PBE gives MgSnS2 (space group P4/mmm) an average volume per atom of 22 Å3/atom.
PBE gives Tb2Cr2Fe9Rh6 (space group R-3m) an average volume per atom of 14 Å3/atom.
PET-MAD-S 1.6 (machine-learned potential) gives Zn2SSe (space group P3m1) (+0.75% equibiaxial strain in (0001)) an average volume per atom of 21 Å3/atom.
PBEsol gives WCu2Al (space group Fm-3m) an average volume per atom of 13 Å3/atom.
PET-MAD-S 1.6 (machine-learned potential) predicts that MoReS2Te2 (space group Imm2) (+1% equibiaxial strain in (010)) has an average volume per atom of 22 Å3/atom.
PBEsol predicts that Ag3In (space group P-3m1) (+2.4% biaxial strain in the (0001) plane) has an average volume per atom of 19 Å3/atom. Measurements on unstrained Ag3In (Pm-3m) find a volume of 17.79 Å³/atom (diffraction).
r²SCAN predicts that Pb4GeSn3 (space group Cm) has an average volume per atom of 37 Å3/atom.
Tersoff (force field) gives wurtzite GaN (space group P63mc) (+0.5% uniaxial strain along [11-20]) an average volume per atom of 11 Å3/atom. In the lab, unstrained GaN (P63mc) shows a volume of 11.52 Å³/atom (diffraction).
PBEsol predicts that 8H-SiC (space group P63mc) (-3% uniaxial strain along [0001]) has an average volume per atom of 10 Å3/atom. When unstrained SiC (8-layer polytype, P63mc) is measured, the volume is 10.34 Å³/atom (diffraction).
SevenNet-l3i5 (machine-learned potential) gives Zr4NbN5 (space group R-3m) an average volume per atom of 12 Å3/atom.
PET-OMAD-S (machine-learned potential) gives Sn2Si3CGe4 (space group Imm2) (-1% equibiaxial strain in (001)) an average volume per atom of 21 Å3/atom.
PBE+D3(BJ) predicts that Se5Te (space group C2) (-1.5% equibiaxial strain in (010)) has an average volume per atom of 25 Å3/atom.